First-principles data

Crystal, Space group, System, experiment, Method, Result
monoclinic Sr3YIr8, Cm, "Va_Ir^0 (site 3 of 4), 36-site supercell, all Δμ = 0 relative to the elemental phases", -, r2SCAN meta-GGA, defect formation enthalpy ΔHf 1.45 eV
Ru2IrO6, P-3m1, -, -, HSE06 hybrid DFT, electronic density of states near the Fermi level (within about 0.2 eV) 0.233 states/eV per atom
wolframite-type ScNbO4, P2/c, "Cu_Nb, 1 out of 4", "ScNbO4 (P2/c): optical gap = 4.8 eV (from a fit with excitons, not a Tauc plot, at room temperature, by diffuse reflectance, on a powder)", r2SCAN meta-GGA, computed widest DOS gap near the Fermi level EF 2.913 eV; computed gap between the highest occupied and lowest unoccupied levels 0.455 eV
Ti2STe3, Pm, "Bi substituting for Te (site 2 of 3), 1 in 12", -, r2SCAN+SOC, electronic density of states near the Fermi level (within about 0.4 eV) 0.456 states/eV per atom
tetragonal WNi3Zn2, P4/mmm, -, -, DFT (PBEsol), V/N 12.0 Å³ per atom
cubic AuAgSb(1 1 0), F-43m, 9.1 Å thick, -, r2SCAN meta-GGA, surface energy 0.53 J/m²
hexagonal CaMg6Zn6, P6/mmm, -, -, PET-OMAD-S (machine-learned potential), "elastic stiffness coefficient c44 22.90 GPa; νH 0.265; polycrystalline longitudinal elastic wave velocity vl 4.704 km s⁻¹; speed of sound (shear waves, polycrystal) 2.660 km s⁻¹; Debye temperature from elastic constants 333.4 K"
monoclinic MnPt2Se6, C2/m, "freestanding sheet, 1-layer", -, r2SCAN+rVV10, maximum local spin moment 3.348 μB